Computed values

DFT (LDA) predicts that natrite (Na2CO3) (+3.6% biaxial strain in the (100) plane) has a theoretical band gap of 3.35 eV.
HSE06@PBE gives PbSnSTe (R3m) a theoretical band gap of 0.39 eV.
In experiments on Ba0.5Sr0.5TiO3 (alloy, Pm-3m), the optical gap is 3.2 eV (film, spin-coated at 8000 rpm on Si(100), annealed 850 C, reflectance Tauc plot). DFT-PBE predicts that Ti2SrBaO6 (P4/mmm) (+0.75% biaxial strain in the (100) plane) has a theoretical band gap of 1.74 eV.
Experiment gives unstrained GaP0.5As0.5 (alloy, F-43m) a band gap of 2.05 eV. GW (G0W0 from PBE) predicts that CuAu-ordered Ga2AsP (+3% biaxial strain in the (001) plane, other dimensions held) has a theoretical band gap of 0.71 eV.
DFT-PBEsol gives Cr3MnSe4 (P2/m) (+3.6% uniaxial strain along [100], other dimensions held) a theoretical band gap of 0.00 eV.
LDA (VWN) predicts that Li2Sn (Fm-3m) (on the lattice of Mg2Sn) has a theoretical band gap of 0.00 eV.
DFT-PBE gives NiPtCo (Imm2) (+1% biaxial strain in the (001) plane) a theoretical band gap of 0.00 eV.
When Al0.25Ga0.25In0.5P (alloy, F-43m) is measured, the band gap is 2.25 eV (disordered alloy, at direct-indirect crossover composition). DFT-PBEsol gives AlGaIn2P4 (Cm) a theoretical band gap of 1.17 eV.
DFT-PBE gives FeCrCN (P3m1) (-2.4% biaxial strain in the (0001) plane, other dimensions held) a theoretical band gap of 0.00 eV.
Measurements on SnSSe (alloy, P-3m1) find a band gap of 1.59 eV (nanostructure, diffuse reflectance). DFT (LDA) predicts that SnSSe (P63mc) (-1.5% biaxial strain in the (0001) plane) has a theoretical band gap of 0.36 eV.
PBE0@PBE predicts that Mo3WSeTe7 (P3m1) (+0.75% biaxial strain in the (0001) plane) has a theoretical band gap of 1.59 eV.
HSE06@PBE predicts that NbTaK6Se16 (C2) has a theoretical band gap of 1.60 eV.
DFT-PBEsol predicts that ZrHfO4 (P-4m2) has a theoretical band gap of 4.27 eV.
In experiments on GaN (P63mc), the band gap is 3.39 eV (wurtzite, 298 K). GW (G0W0 from LDA) predicts that GaN has a theoretical band gap of 2.93 eV.
As measured, unstrained SiC (3C, zincblende, F-43m) has a band gap of 2.4 eV (298 K). DFT-HSE06 predicts that β-SiC (+2% biaxial strain in the (111) plane) has a theoretical band gap of 2.14 eV.
GFN1-xTB (tight binding) gives TiMo3S4Se4 (Pmm2) (remark: doubtful: the cell isn't fully relaxed) a theoretical band gap of 0.00 eV.
Experimentally, unstrained Al2Se3 (defect wurtzite, P63mc) has a band gap of 3.1 eV (300 K). HSE06@PBE gives Al2Se3 (P-3m1) (+1.6% uniaxial strain along [1-100]) a theoretical band gap of 0.90 eV.
DFT (LDA) gives HgGaS2Cl (P2/m) a theoretical band gap of 0.40 eV.
DFT (LDA) gives IrFe7 (P-6m2) (at 4 GPa) a theoretical band gap of 0.00 eV.
DFT-PBEsol predicts that HfTaN2 (P-6m2) (+1% uniaxial strain along [0001]) has a theoretical band gap of 0.00 eV.
DFT (LDA) predicts that MoNbN2 (P-6) has a theoretical band gap of 0.00 eV.
B3LYP predicts that HgCd3S2Se2 (Pmm2) has a theoretical band gap of 1.53 eV.
HSE06@PBE gives CdMg2Ge3O6 (Cm) (at 3 GPa) a theoretical band gap of 2.38 eV.
In the lab, unstrained RuSb2 (marcasite, Pnnm) shows a band gap of 0.29 eV (single crystal, electrical resistivity). B3LYP predicts that marcasite-type RuSb2 (Pnnm) (+1% biaxial strain in the (001) plane) has a theoretical band gap of 1.09 eV.